Within r2SCAN with spin–orbit coupling, CsYTe$_3$O$_8$ (space group R-3, rhombohedral) is found to have a r2SCAN band gap with spin-orbit coupling of 3.81 eV.

Within r2SCAN with spin–orbit coupling, Sr$_6$CaHf(BO$_3$)$_6$ (space group R-3, rhombohedral) is found to have a r2SCAN band gap with spin-orbit coupling of 5.28 eV.

CsAgP$_2$O$_6$ (space group P2$_1$/c, monoclinic) was studied in r2SCAN with spin–orbit coupling, where its r2SCAN band gap with spin-orbit coupling equals 3.37 eV.

Within r2SCAN with spin–orbit coupling, Rb2Li2TiSe4 (space group P42/mcm) is found to have a r2SCAN band gap with spin-orbit coupling of 2.04 eV.

C$_6$H$_6$AgNO$_3$S (space group P2$_1$/c, monoclinic) was studied in r2SCAN with spin–orbit coupling, where its r2SCAN band gap with spin-orbit coupling equals 3.34 eV.

Within r2SCAN with spin–orbit coupling, CdAlSbPo (space group R3m) is found to have a r2SCAN band gap with spin-orbit coupling of 0.00 eV.

Within r2SCAN with spin–orbit coupling, YSnF$_7$ (space group P2$_1$/c, monoclinic) is found to have a r2SCAN band gap with spin-orbit coupling of 6.23 eV.

Na$_7$O$_2$I$_3$ (space group Cmmm, orthorhombic) was studied in r2SCAN with spin–orbit coupling, where its r2SCAN band gap with spin-orbit coupling equals 2.67 eV.

Ac(SO4)F (space group C2/m) was studied in r2SCAN with spin–orbit coupling, where its r2SCAN band gap with spin-orbit coupling equals 6.43 eV.

Within r2SCAN with spin–orbit coupling, diphosphorus trioxide (P$_2$O$_3$) (space group P2$_1$, monoclinic) is found to have a r2SCAN band gap with spin-orbit coupling of 3.29 eV.

ordered Cd$_{0.5}$Zn$_{0.5}$Se$_2$C$_2$N$_2$ (space group I-4, tetragonal) was studied in r2SCAN with spin–orbit coupling, where its r2SCAN band gap with spin-orbit coupling equals 3.54 eV.

Within r2SCAN with spin–orbit coupling, NaCaPS$_4$ (space group P2$_1$/m, monoclinic) is found to have a r2SCAN band gap with spin-orbit coupling of 2.86 eV.

Al$_{10}$Si$_2$O$_{19}$ (space group Cmc2$_1$, orthorhombic) was studied in r2SCAN with spin–orbit coupling, where its r2SCAN band gap with spin-orbit coupling equals 4.22 eV.

KBeGaCl4 (space group P21/m) was studied in r2SCAN with spin–orbit coupling, where its r2SCAN band gap with spin-orbit coupling equals 4.60 eV.

Within r2SCAN with spin–orbit coupling, BCTSe (BaCu$_2$SnSe$_4$) (space group Ama2, orthorhombic) is found to have a r2SCAN band gap with spin-orbit coupling of 0.80 eV. Experiment gives it a band gap of 1.72 eV (powder).

Within r2SCAN with spin–orbit coupling, LaH$_2$At (space group Pmmn, orthorhombic) is found to have a r2SCAN band gap with spin-orbit coupling of 1.80 eV.

Na$_5$AsS$_4$Cl$_2$ (space group Amm2, orthorhombic) was studied in r2SCAN with spin–orbit coupling, where its r2SCAN band gap with spin-orbit coupling equals 2.39 eV.

Within r2SCAN with spin–orbit coupling, Fr2TlYI6 (space group Fm-3m) is found to have a r2SCAN band gap with spin-orbit coupling of 3.07 eV.

C$_4$H$_{12}$BN (space group P-1, triclinic) was studied in r2SCAN with spin–orbit coupling, where its r2SCAN band gap with spin-orbit coupling equals 5.92 eV.

AgHgBrF$_2$ (space group P2$_1$/m, monoclinic) was studied in r2SCAN with spin–orbit coupling, where its r2SCAN band gap with spin-orbit coupling equals 0.67 eV.

Ag$_2$ScAsSe$_4$ (space group Imma, orthorhombic) was studied in r2SCAN with spin–orbit coupling, where its r2SCAN band gap with spin-orbit coupling equals 0.08 eV.

Within r2SCAN with spin–orbit coupling, Ca$_3$MoO$_6$ (space group P2$_1$/c, monoclinic) is found to have a r2SCAN band gap with spin-orbit coupling of 2.77 eV.

Within r2SCAN with spin–orbit coupling, Lu(IO$_3$)$_3$ (space group P2$_1$/c, monoclinic) is found to have a r2SCAN band gap with spin-orbit coupling of 4.04 eV.

Within r2SCAN with spin–orbit coupling, KIn$_5$S$_8$ (space group C2/m, monoclinic) is found to have a r2SCAN band gap with spin-orbit coupling of 1.92 eV.

C8H6N4O2 (space group P21/c) was studied in r2SCAN with spin–orbit coupling, where its r2SCAN band gap with spin-orbit coupling equals 3.40 eV.

AgInW2O8 (space group C2/c) was studied in r2SCAN with spin–orbit coupling, where its r2SCAN band gap with spin-orbit coupling equals 2.15 eV. As measured, AgInW2O8 (phase not stated) has a band gap of 3.12 eV.

K2NiF4-type Sr$_2$HfO$_4$ was studied in r2SCAN with spin–orbit coupling, where its r2SCAN band gap with spin-orbit coupling equals 4.27 eV.

Within r2SCAN with spin–orbit coupling, tin(II) bromide iodide (SnIBr) (space group P3m1, trigonal) is found to have a r2SCAN band gap with spin-orbit coupling of 2.06 eV.

Within r2SCAN with spin–orbit coupling, CuTe$_2$Br (space group P2$_1$/c, monoclinic) is found to have a r2SCAN band gap with spin-orbit coupling of 0.69 eV. As measured, it has an optical gap of 1.2 eV (single crystal, 298 K, spectral reflectance).

Within r2SCAN with spin–orbit coupling, GeOSe (space group P2$_1$/c, monoclinic) is found to have a r2SCAN band gap with spin-orbit coupling of 2.32 eV.

Within r2SCAN with spin–orbit coupling, CsPaP$_2$ (space group R-3m, rhombohedral) is found to have a r2SCAN band gap with spin-orbit coupling of 1.35 eV.

Within r2SCAN with spin–orbit coupling, Li$_2$LaBiSe$_4$ (space group P2/m, monoclinic) is found to have a r2SCAN band gap with spin-orbit coupling of 1.29 eV.